First-principles data

AuCu3-type ScGa₃ | DFT-r2SCAN | volume per atom 16.9 Å^3/atom; vs experimental value: volume 17.17 Å³/atom (diffraction)
Ba₄Bi₃HgO₁₂ [P4/m, #83] | r²SCAN+rVV10 | volume per atom 15.9 Å^3/atom
(SF3)(BF4) [Pnma] | r²SCAN+rVV10 | volume per atom 12.3 Å^3/atom; vs experimental value: volume 13.77 Å³/atom (diffraction)
Tl3LaS3 [P21/m] | r²SCAN+rVV10 | volume per atom 30.8 Å^3/atom
BaAl2Ge2 [I4/mmm] | DFT-PBEsol | volume per atom 22.5 Å^3/atom; vs experimental value: volume 23.56 Å³/atom (diffraction)
Lu3ZrN4 [Pm-3m] | DFT-r2SCAN | volume per atom 12.8 Å^3/atom
AgPdO₂ [Pmmm, #47] | SCAN | volume per atom 13.5 Å^3/atom
GeIrSe [Pbca, #61] | r²SCAN+rVV10 | volume per atom 17.7 Å^3/atom
Sr₃PbHf₄Ge₄O₂₀ [C2, #5] | DFT-r2SCAN | volume per atom 14.1 Å^3/atom
Ca5Sm2Rh [C2/m] | DFT-PBEsol | volume per atom 35.8 Å^3/atom
La₃CuAs₂Te₂ [Fdd2, #43] | DFT-r2SCAN | volume per atom 27.5 Å^3/atom
TlNbI₃Br₃ [R3, #146] | vdW-DF-cx | volume per atom 36.5 Å^3/atom
V5NiSi2 [P-4m2] | DFT-r2SCAN | volume per atom 12.4 Å^3/atom
ScTi₄Ni₄CuSn₅ [R3m, #160] | DFT-HSE06 | volume per atom 17.5 Å^3/atom
BaWO₃F₂ [Ama2, #40] | DFT-HSE06 | volume per atom 16.8 Å^3/atom
Ir₃Ge₂Te [P2₁/c, #14] | r²SCAN+rVV10 | volume per atom 17.0 Å^3/atom
NaTl₂LaS₃ [P2₁/m, #11] | r²SCAN+rVV10 | volume per atom 28.2 Å^3/atom
Magnéli phase Ti₇O₁₃ | r²SCAN+U | volume per atom 10.7 Å^3/atom; vs experimental value: volume 10.52 Å³/atom (diffraction)
Ba₂SnSbN [R3m, #160] | rev-vdW-DF2 | volume per atom 30.8 Å^3/atom
GaRh₃O₆ [Pc, #7] | DFT-r2SCAN | volume per atom 10.4 Å^3/atom
Ti₂PoO₆ [C2/m, #12] | r²SCANh | volume per atom 12.3 Å^3/atom
MnFeO₃ [Ibca, #73] | r²SCAN+U | volume per atom 10.5 Å^3/atom
Li₄TaH₉ [R3, #146] | DFT-r2SCAN | volume per atom 8.6 Å^3/atom
V₂WO₆ [P321, #150] | r²SCAN+U | volume per atom 10.6 Å^3/atom; vs experimental value: V2WO6 (P42/mnm): volume 10.54 Å³/atom (diffraction)